When Cs3Mo2O8 (space group P1) is calculated with r²SCAN+U, the energy of formation is -2.05 eV/atom.
We ran DFT (r2SCAN) on ε-Lu2S3 and found that its energy of formation is -2.31 eV/atom.
We ran DFT (r2SCAN) on orthorhombic CdSc4Hf(AsO4)6 (space group Imm2) and found that its energy of formation is -2.30 eV/atom.
We ran r²SCAN+rVV10 on Ga2AlS4 (space group R-3m) and found that its energy of formation is -0.94 eV/atom.
We ran HSE06+D3 on BiAsS4 (space group P4/n) and found that its energy of formation is -0.10 eV/atom.
When VMoTc2 (space group Fm-3m) is calculated with DFT (r2SCAN), the energy of formation is -0.20 eV/atom.
When tetragonal Sr4AuAsS2 (space group I4/mmm) is calculated with DFT (r2SCAN), the energy of formation is -1.72 eV/atom.
When tetragonal BaAgHgAlS4 (space group I-4) is calculated with hybrid DFT (HSE06), the energy of formation is -1.11 eV/atom.
We ran hybrid DFT (HSE06) on weberite-type La3TaO7 (space group Cmcm) and found that its energy of formation is -3.48 eV/atom.
We ran DFT-PBEsol on cubic RbBa7Sc4Nb4O24 (space group P-43m) and found that its energy of formation is -3.11 eV/atom.
We ran r²SCAN+rVV10 on trigonal Ga6Se7 (gallium selenide) (space group P3m1) and found that its energy of formation is -0.65 eV/atom.
When triclinic Sr7Sc16TeSe32 (space group P-1) is calculated with HSEsol, the energy of formation is -1.95 eV/atom.
When Lu15BiO24 (space group R-3) is calculated with DFT (r2SCAN), the energy of formation is -3.67 eV/atom.
We ran r²SCAN+U on cubic Cu3B7O12 (space group F-43c) and found that its energy of formation is -2.18 eV/atom.
We ran DFT (r2SCAN) on tetragonal Li-Al compound LiAl3 (space group I4/mmm) and found that its energy of formation is -0.07 eV/atom.
When rhombohedral ZrNS (space group R-3m) is calculated with DFT (r2SCAN), the energy of formation is -1.26 eV/atom.
We ran DFT (r2SCAN) on tetragonal Ag8Ir8O27 (silver iridium oxide) (space group P-4m2) and found that its energy of formation is -0.59 eV/atom.
Experiment gives SiSe2 (Ibam) a formation enthalpy of -180 kJ/mol (298 K, thermochemical tables). We ran HSE06+D3 on monoclinic SiSe2 (space group C2/c) and found that its energy of formation is -0.47 eV/atom.
We ran HSE06+D3 on CdZnSe2 (space group P-4m2) and found that its energy of formation is -0.75 eV/atom.
We ran DFT (r2SCAN) on orthorhombic ScMnSi (scandium manganese silicide) (space group Pnma) and found that its energy of formation is -0.68 eV/atom.
We ran r²SCAN+U+rVV10 on Mn(SO4)2 (space group P-3) and found that its energy of formation is -1.47 eV/atom.
When K4MgO3 (space group Cc) is calculated with r²SCAN+rVV10, the energy of formation is -1.55 eV/atom.
When monoclinic Gd2CrO6 (gadolinium chromium oxide) (space group C2/c) is calculated with DFT (r2SCAN), the energy of formation is -2.94 eV/atom.
We ran DFT (r2SCAN) on tetragonal K4IrO5 (potassium iridium oxide) (space group I4) and found that its energy of formation is -1.34 eV/atom.
When ReIr7 (space group Fm-3m) is calculated with DFT (r2SCAN), the energy of formation is -0.06 eV/atom.
When Cu3SbSe4 (I-42m) is measured, the formation enthalpy is -178.6 kJ/mol (powder, 298 K, EMF). When tetragonal Cu3SbSe4 (space group I-42m) is calculated with r²SCAN+rVV10, the energy of formation is -0.22 eV/atom.
When Nb2MoCN2 (space group P-6m2) is calculated with DFT (r2SCAN), the energy of formation is -0.91 eV/atom.
When trigonal ordered CaSn0.5Ge0.5S2 (space group P3_1) is calculated with DFT (r2SCAN), the energy of formation is -1.36 eV/atom.
We ran DFT (r2SCAN) on monoclinic ZnBeSe2 (zinc beryllium selenide) (space group Pm) and found that its energy of formation is -0.86 eV/atom.
When monoclinic RhSn10Ge4SbO32 (space group Cm) is calculated with hybrid DFT (HSE06), the energy of formation is -1.59 eV/atom.
When orthorhombic Hf3O3N2 (space group Cmc2_1) is calculated with DFT (r2SCAN), the energy of formation is -2.99 eV/atom.
We ran DFT (r2SCAN) on tetragonal Sm2BeGa2O7 (samarium beryllium gallium oxide) (space group P-42_1m) and found that its energy of formation is -2.91 eV/atom.